Calculated properties

LaFeNi4 [P-6m2, #187] (under biaxial strain of +2.25% in the (0001) plane, other dimensions fixed) was studied in DFT-PBEsol, where its density of electronic states g(E) within roughly 0.2 eV on either side of the Fermi level equals 1.021 states/eV per atom, its spin polarisation of the electronic states near the Fermi level equals -56.22 %, its maximum local spin moment equals 2.601 Bohr magnetons, its total energy per atom referenced to zero strain equals 11.79 meV per atom and its mean biaxial stress (tension positive) equals 6.190 GPa. Experimentally, unstrained LaFeNi4 (alloy, P6/mmm) has an ordered moment of 2.11 μB (for Fe, 20 K, neutron powder diffraction).
W2MoSi6 [C2/m, #12] (+0.5% equibiaxial strain in (010)) was studied in DFT-r2SCAN, where its density of electronic states g(E) within roughly 0.2 eV on either side of the Fermi level equals 0.072 states/eV per atom, its total energy per atom referenced to zero strain equals 1.137 meV per atom and its mean biaxial stress (tension positive) equals 2.720 GPa.
Cu2In5 [I4/mmm, #139] was studied in DFT-PBEsol, where its density of electronic states g(E) within roughly 0.2 eV on either side of the Fermi level equals 0.448 states/eV per atom.
Within WC, Nb6PbSn [Pm-3] is found to have a density of electronic states g(E) within roughly 0.2 eV on either side of the Fermi level of 1.380 states/eV per atom.
Within WC, ZrTe2 [P-3m1, #164] is found to have a density of electronic states g(E) within roughly 0.2 eV on either side of the Fermi level of 0.342 states/eV per atom and an average Fermi velocity of 5.382 10⁵ m/s.
Within DFT-PBE, a nanosheet of Mo2ReS5Se (remark: doubtful) is found to have a density of electronic states g(E) within roughly 0.2 eV on either side of the Fermi level of 0.462 states/eV per atom.
Within DFT-PBEsol, rock-salt ScN [Fm-3m] (at 20 GPa) is found to have a density of electronic states g(E) within roughly 0.2 eV on either side of the Fermi level of 0.039 states/eV per atom.
LiHg6Cd [P4/mmm, #123] was studied in optB86b-vdW, where its density of electronic states g(E) within roughly 0.2 eV on either side of the Fermi level equals 0.315 states/eV per atom.
Within DFT (LDA), CoNiCu2 [Pmm2, #25] (under uniaxial strain of +1% in the [001] direction) is found to have a density of electronic states g(E) within roughly 0.2 eV on either side of the Fermi level of 1.106 states/eV per atom, an average Fermi velocity of 2.397 10⁵ m/s, a spin polarisation of the electronic states near the Fermi level of -64.33 % and a maximum local spin moment of 1.647 Bohr magnetons.
LaFeSi [P4/nmm] (-3% uniaxial strain along [001]) was studied in DFT-r2SCAN, where its density of electronic states g(E) within roughly 0.2 eV on either side of the Fermi level equals 0.894 states/eV per atom, its total energy per atom referenced to zero strain equals 2.538 meV per atom and its applied uniaxial stress (σ > 0 for tension) equals -1.351 GPa.
Ge2SbAuTe5 [P3m1, #156] (-2% equibiaxial strain in (0001)) was studied in DFT-PBE, where its density of electronic states g(E) within roughly 0.2 eV on either side of the Fermi level equals 0.623 states/eV per atom, its total energy per atom referenced to zero strain equals 4.230 meV per atom and its mean biaxial stress (tension positive) equals -1.208 GPa.
Within DFT (LDA), CoFe [P2/c] is found to have a density of electronic states g(E) within roughly 0.2 eV on either side of the Fermi level of 1.341 states/eV per atom, a spin polarisation of the electronic states near the Fermi level of -40.45 % and a maximum local spin moment of 2.314 Bohr magnetons. Experimentally, CoFe (Pm-3m) has an ordered moment of 2.9 μB (for Fe).
CuSbTe2 [R3m, #160] was studied in DFT (LDA), where its density of electronic states g(E) within roughly 0.2 eV on either side of the Fermi level equals 0.442 states/eV per atom and its average Fermi velocity equals 4.449 10⁵ m/s.
LaY [R-3m] was studied in DFT-r2SCAN, where its density of electronic states g(E) within roughly 0.2 eV on either side of the Fermi level equals 1.137 states/eV per atom and its average Fermi velocity equals 3.677 10⁵ m/s.
Within DFT (LDA), 1T-TaSe2 [P-3m1] (-2.25% biaxial strain in the (0001) plane, other dimensions held) is found to have a density of electronic states g(E) within roughly 0.2 eV on either side of the Fermi level of 0.436 states/eV per atom, an average Fermi velocity of 6.676 10⁵ m/s, a total energy per atom referenced to zero strain of 13.36 meV per atom and a mean biaxial stress (tension positive) of -4.826 GPa.
Within DFT (LDA), Pb2Si3C3Sn2 [R3m, #160] is found to have a density of electronic states g(E) within roughly 0.2 eV on either side of the Fermi level of 0.289 states/eV per atom.